Simulation summary

Task: estimate the rVV10 result for COTe [#160] (-1% uniaxial strain along [11-20]) (remark: doubtful).
Answer: electron band mass 0.94 m₀

Task: estimate the BEEF-vdW result for Ni2Pd4Ti2B [#139].
Answer: average DOS within approximately ±0.2 eV of the Fermi level 1.450 states/eV per atom, electron spin polarization in an energy window around EF 61.32 % and max. atomic spin moment ms 0.777 Bohr magnetons

Q: What does evGW0@r²SCAN give for tetragonal BiOBr (-1.5% biaxial strain in the (001) plane)?
A: The computed lowest direct band-gap energy E_dir is 4.391 eV and the median photon energy hν for optical transitions is 7.543 eV.
In experiments on unstrained BiOBr (P4/nmm), the smallest direct gap is 3.0 eV (293 K, optical absorption).

Task: estimate the PET-OMat-S (machine-learned potential) result for CrV4Se4 [#87].
Answer: lowest optical-branch frequency at the BZ center (negative for an imaginary mode) 101.0 cm⁻¹

Task: estimate the r²SCAN result for Cu2Pd3Mg [#164] (+4.5% biaxial strain in the (10-10) plane, other dimensions held).
Answer: average nearest-neighbor distance ⟨dNN⟩ 2.624 Å, minimum first-shell coordination distance d_min of Cu 2.614 Å and longest Cu–X distance (X = first-shell neighbor) 2.814 Å

Task: estimate the OFR2 result for GaBaP2O8 [#12].
Answer: reflectance at 589 nm 3.653 %, real part of the complex refractive index at 589 nm 1.436, imaginary part of the refractive index at 589 nm 0.167, real part of the complex refractive index at 193 nm 2.052 and imaginary part of the refractive index at 193 nm 0.047

Q: What does HSE give for Mn3Fe9NiPd2 [Cm] (on the lattice of Mn3Fe9Co2Ni)?
A: The computed band gap Eg is 0.00 eV.

Task: estimate the OFR2 result for AsTe [#225] (-0.5% uniaxial strain along [001]).
Answer: volume per atom 25.0 Å³ per atom

Task: estimate the HSE06+D3 result for WS2 [#187] (at 3 GPa).
Answer: computed lowest direct band-gap energy E_dir 2.504 eV and harmonic mean of the directional hole effective masses 0.736 m₀
As measured, WS2 (P63/mmc) at ambient pressure has a smallest direct gap of 1.98 eV (300 K, A exciton transition energy, exciton binding not added). As measured, WS2 (single layer, P63/mmc) has a hole mass of 0.4 m_e (monolayer, film, 110 K, ARPES).

Q: What does GGA-PBEsol give for MnZr3O [Cmcm]?
A: The lowest optical-branch frequency at the BZ center (negative for an imaginary mode) is 108.2 cm⁻¹.

Task: estimate the PET-MAD-S 1.6 (machine-learned potential) result for Cs2HgF6 [Fm-3m] (remark: without LO-TO splitting).
Answer: highest-frequency Γ mode without LO–TO splitting 456 cm⁻¹

Q: What does SOGGA11 give for V2Os [P-3m1]?
A: The lowest optical-branch frequency at the BZ center (negative for an imaginary mode) is 199.8 cm⁻¹.

Q: What does MACE-MPA-0 (machine-learned potential) give for CuCoSrGe2 [#119]?
A: The elastic constant C44 is 43.39 GPa, the VRH Poisson's ratio is 0.271, the vL (polycrystal) is 4.146 km/s, the vt (polycrystal) is 2.323 km/s and the Debye temperature from elastic wave velocities is 291.2 K.

Q: What does r²SCAN give for Cr2MoAu12 [I4/m]?
A: The average DOS within approximately ±0.4 eV of the Fermi level is 0.513 states/eV per atom, the electron spin polarization in an energy window around EF is 43.87 % and the max. atomic spin moment ms is 3.880 Bohr magnetons.

Task: estimate the PET-MAD-S 1.6 (machine-learned potential) result for IrSi [#194].
Answer: elastic constant C44 169.8 GPa, VRH Poisson's ratio 0.323, vL (polycrystal) 5.216 km/s, vt (polycrystal) 2.666 km/s and Debye temperature from elastic wave velocities 360.6 K

Task: estimate the AK13 result for scheelite SrWO4 [I41/a] (-1.5% uniaxial strain along [110]) (remark: doubtful).
Answer: harmonic mean of the directional hole effective masses 3.151 m₀

Q: What does r²SCAN+SOC give for VCo [#221]?
A: The computed band gap Eg is 0.00 eV.

Task: estimate the SevenNet-l3i5 (machine-learned potential) result for AgPt8 [#139].
Answer: elastic constant C44 71.75 GPa, VRH Poisson's ratio 0.384, vL (polycrystal) 3.712 km/s, vt (polycrystal) 1.612 km/s and Debye temperature from elastic wave velocities 215.3 K

Q: What does DFT-LDA give for AuCo4Ta [#216] (remark: doubtful)?
A: The magnetic moment per atom is 0.39 μ_B/atom.

Q: What does r²SCAN+D4+SOC give for Xe [P63/mmc]?
A: The volume per atom is 62.2 Å³ per atom.

Task: estimate the HSE result for Cr3Au5 [Cmmm] (at 6 GPa) (remark: not the ground state).
Answer: volume per atom 16.6 Å³ per atom

Q: What does GGA-PBEsol give for PbGe2Si5 [#25]?
A: The lowest optical-branch frequency at the BZ center (negative for an imaginary mode) is 46.18 cm⁻¹.

Q: What does HISS give for rutile MnO2?
A: The magnetic moment per atom is 0.00 μ_B/atom.

Q: What does HSE06+D3 give for CTe2 [#64] (at 0.5 GPa)?
A: The volume per atom is 34.0 Å³ per atom.

Task: estimate the HISS result for Mn6Mo2VSi3 [#12].
Answer: volume per atom 11.3 Å³ per atom

Q: What does WC give for AlScGa2O6 [#12]?
A: The electron band mass is 0.34 m₀.

Task: estimate the vdW-DF2 result for TiMo2WSe8 [#156].
Answer: E_form -0.62 eV/atom

Task: estimate the MACE-MPA-0+D3(BJ) (machine-learned potential) result for ScKC2O6 [#148].
Answer: elastic constant C44 16.11 GPa, VRH Poisson's ratio 0.297, vL (polycrystal) 5.520 km/s, vt (polycrystal) 2.967 km/s and Debye temperature from elastic wave velocities 420.4 K

Q: What does rVV10 give for C26H10F4S4 [#14] (at 0.5 GPa)?
A: The lowest optical-branch frequency at the BZ center (negative for an imaginary mode) is 22.71 cm⁻¹.

Q: What does PET-OMat-S+D3(BJ) (machine-learned potential) give for C8H6F3NO [P-1] (at 1.5 GPa)?
A: The lowest optical-branch frequency at the BZ center (negative for an imaginary mode) is 53.23 cm⁻¹.

Q: What does GGA-PBEsol give for Ag2Mn [#12] (+1.5% biaxial strain in the (010) plane)?
A: The longest Ag–X distance (X = first-shell neighbor) is 2.955 Å and the strain perpendicular to the (010) plane is -2.337 %.

Task: estimate the r²SCAN result for Cd2Hg3Se5 [R3m].
Answer: volume per atom 29.4 Å³ per atom